Computed values

CoNi3 in No. 166 by EAM (force field) → lowest optical-branch frequency at the BZ center (negative for an imaginary mode) 46.69 cm^-1
AgAlS2 in No. 115, pressure: 1.5 GPa by r2SCAN → ΔV/V0 -1.994 %
Mn3HgS3Te in No. 25 by PBEsol+SOC (remark: not the ground state) → total magnetic moment per atom 1.86 Bohr magnetons per atom
In3Al4P4Bi3 in No. 160 by HSE12 → computed E_gap 0.00 eV
FrCdCl3 in No. 194 by r2SCAN+SOC → me* 0.40 m₀
HgZn4Te5 in No. 119 by HSE06 → lattice constant a 4.397 angstrom, unit cell dimension c 31.24 angstrom, mass density 6.048 g cm⁻³, average distance from each atom to its closest neighbor 2.682 angstrom, d_min(Hg–first shell) 2.813 angstrom, distance from Hg to its farthest first-shell neighbor 2.813 angstrom
SiSn in No. 38 by PBEsol → lattice constant a 4.221 angstrom, lattice parameter b 8.476 angstrom, unit cell dimension c 12.03 angstrom, mass density 4.532 g cm⁻³, average distance from each atom to its closest neighbor 2.546 angstrom
Ba3PtO4 in I4/mmm by HSE06 (remark: without LO-TO splitting) → highest phonon wavenumber at q = 0 (without LO–TO splitting) 640 cm^-1
CaPt3Al2 in No. 191 by PBEsol → Debye temperature from elastic constants 349.7 K
WPt2Cu in No. 123 by EAM (force field) (remark: without LO-TO splitting) → highest phonon wavenumber at q = 0 (without LO–TO splitting) 200 cm^-1
C49 HfGe2, uniaxial strain ε = +2% along [001] by r2SCAN → computed E_gap 0.00 eV; vs measured: unstrained HfGe2 (Cmcm): band gap 0 eV (a metal, no gap)
Ni3AuSn2 in P6/mmm by N12 → average volume per atom 16.4 A^3/atom
CaNiPdSi2 in No. 119 by LDA → ΔEf -0.77 eV atom⁻¹
Ba2SSe in No. 166 by r2SCAN → C33 64.13 GPa, C44 31.73 GPa, ν (Hill average) 0.250, longitudinal acoustic velocity (polycrystalline average) 3.984 km/s, polycrystalline transverse sound velocity 2.300 km/s, Debye temperature from elastic constants 232.8 K
RbGaGeBr2Cl4 in No. 5 by SCAN+rVV10 → me* 0.95 m₀
Mg4HfGeO8 in F-43m by PBEsol (remark: without LO-TO splitting) → highest phonon wavenumber at q = 0 (without LO–TO splitting) 807 cm^-1
Cs2KMoBr4F2 in No. 139 by PBEsol → total magnetic moment per atom 0.30 Bohr magnetons per atom
In8PAs3Sb4 in No. 160 by PET-MAD-S 1.6 (machine-learned potential) → C44 20.60 GPa, ν (Hill average) 0.298, HV (empirical estimate) 3.464 GPa, longitudinal acoustic velocity (polycrystalline average) 3.801 km/s, polycrystalline transverse sound velocity 2.038 km/s, Debye temperature from elastic constants 215.2 K
GaSb2O4Br in No. 123, constrained to the InSb2O4Br lattice by PBEsol → computed min. direct gap 1.508 eV
Na2BeGeSe3S in No. 1, -1.5% isotropic strain within the (001) plane by PBEsol → average volume per atom 22.4 A^3/atom
Ta4InGeN2 in No. 187 by PET-OMat-S (machine-learned potential) (remark: without LO-TO splitting) → highest phonon wavenumber at q = 0 (without LO–TO splitting) 519 cm^-1
NbIrAl2 in No. 123 by SCAN (remark: doubtful: it includes the strain energy of another functional's geometry) → ΔEf -0.82 eV atom⁻¹
SrMg2Au in Cmcm by vdW-DF3-opt2 → ΔEf -0.51 eV atom⁻¹
Ca2AuGa3 in No. 8 by PBEsol → longitudinal acoustic velocity (polycrystalline average) 4.160 km/s, polycrystalline transverse sound velocity 2.380 km/s, Debye temperature from elastic constants 287.0 K
Ba2La2Ag2SeS5 in No. 8 by r2SCAN+D4 → relative permittivity εr (electronic contribution, averaged over directions) 6.001, directionally averaged long-wavelength refractive index 2.450
SrCaNI in No. 164 by r2SCAN → average volume per atom 24.9 A^3/atom
LiMgIrSn in No. 216 by LDA → average volume per atom 15.5 A^3/atom
Cs3TaS2Se2 in No. 42, +2% isotropic strain within the (001) plane by r2SCAN → average volume per atom 40.8 A^3/atom
NaLiZnSe2 in P3m1 by SCAN+rVV10 → ΔEf -1.14 eV atom⁻¹
CaCdO2 in No. 166 by LDA → computed E_gap 2.02 eV; vs measured: Cd0.5Ca0.5O (alloy, Fm-3m): optical gap 2.83 eV
Y2InAlS6 in No. 146 by MACE-MPA-0+D3(BJ) (machine-learned potential) → average volume per atom 21.8 A^3/atom
Zn3Ga3SbAs2S3 in No. 8 by PET-OMat-S (machine-learned potential) → incompressibility 57 GPa